Q: What does HISS give for Sc₂FePd (P4/mmm)?
A: The volume is 16.4 A^3/atom.

Q: What does r2SCAN+rVV10+SOC give for WAl₂ (Cmcm) (P = 3 GPa)?
A: The volume is 14.7 A^3/atom.

Q: What does BLYP give for SrRhO₆I (P312)?
A: The volume is 15.7 A^3/atom.

Experiment gives InSb (F-43m) a volume of 33.85 Å³/atom (diffraction).
Q: What does r2SCAN-L give for zinc-blende InSb (F-43m)?
A: The volume is 35.7 A^3/atom.